Simulation summary

monoclinic S6ScSr2U (space group P2_1/c) was studied in r2SCAN, where its Vzz at the Sr nucleus equals -3.00 ×10²¹ V/m², its electric field gradient asymmetry η at the strontium nucleus equals 0.22, its magnitude of CQ(Sr) equals 22.1 MHz, its Sr NQR frequency ν_NQR (highest line) equals 3.68 MHz, its Vzz at the Sc nucleus equals 0.85 ×10²¹ V/m² and its electric field gradient asymmetry η at the scandium nucleus equals 0.24.

Within r²SCAN+rVV10, KAg2IrCl6 (space group R-3) is found to have a formation energy from the elements of -1.0 eV per atom.

monoclinic AuNaO8S2 (space group P2_1/c) was studied in r2SCAN, where its effective mass of holes in the [10−1] direction equals 4.1 m_0, its effective hole mass parallel to b equals 6.6 m_0 and its hole eff. mass (20° from bc-plane normal) equals 14 m_0.

YSe (space group P63/mmc) was studied in r2SCAN, where its modulus of rigidity equals 45.2 GPa, its Young's modulus E equals 115 GPa, its Poisson coefficient equals 0.27, its theoretical density equals 5.78 g/cm³, its inverse volume compressibility equals 83.2 GPa and its universal anisotropy equals 0.71. As measured, YSe (Fm-3m) has a bulk modulus of 82 GPa (powder, high-pressure energy-dispersive XRD).

Within r2SCAN, monoclinic F13Hf2Rb5 (space group C2/m) is found to have an electron band mass of 0.60 m_0.

YCuTe2 (space group Pnma) was studied in r²SCAN+rVV10, where its Vzz at the Y nucleus equals 0.56 ×10²¹ V/m², its electric field gradient asymmetry η at the yttrium nucleus equals 0.36, its Vzz at the Cu nucleus equals -2.31 ×10²¹ V/m², its electric field gradient asymmetry η at the copper nucleus equals 0.85, its magnitude of CQ(Cu) equals 12.3 MHz and its Cu NQR frequency ν_NQR (highest line) equals 6.84 MHz.

Within r²SCAN+rVV10, tetragonal AlLi2Te4Tl (space group I-4) is found to have an electron band mass of 0.50 m_0.

rhombohedral Rh8SnY3 (space group R3m) was studied in r2SCAN, where its mean atoms-in-molecules (AIM) basin volume for Y equals 14.3 Å3, its mean atoms-in-molecules (AIM) basin volume for Rh equals 18.2 Å3 and its mean atoms-in-molecules (AIM) basin volume for Sn equals 19.8 Å3.